## monoclinic YAl2BN4 in P2/m, no. 10
r²SCAN results
V/N: 10 Å3/atom

## monoclinic ZrTaW2C4 (zirconium tantalum tungsten carbide) in C2/m, no. 12, at 4.5 gigapascals
MACE-MPA-0 (machine-learned potential) results
V/N: 11 Å3/atom

## monoclinic Pt3Ag2Cu2 intermetallic in C2/m, no. 12
r²SCAN results
V/N: 15 Å3/atom

## pilsenite (Bi4Te3)
GGA-PBEsol results
V/N: 34 Å3/atom
experimental value: volume = 34.22 Å³/atom (diffraction)

## rhombohedral Pt in R-3m, no. 166
r²SCAN results
V/N: 15 Å3/atom
experimental value: Pt (Fm-3m): volume = 15.09 Å³/atom (diffraction)

## chalcopyrite ZnGeAs2, +2.4% [100] uniaxial strain
GGA-PBEsol results
V/N: 23 Å3/atom
experimental value: unstrained ZnGeAs2 (I-42d): volume = 22.40 Å³/atom (diffraction)

## monoclinic Sr3Ga2As4 (strontium gallium arsenide) in C2/m, no. 12
r²SCAN results
V/N: 27 Å3/atom

## monoclinic PbCd3S4 (lead cadmium sulfide) in Pm, no. 6
GGA-PBEsol results
V/N: 27 Å3/atom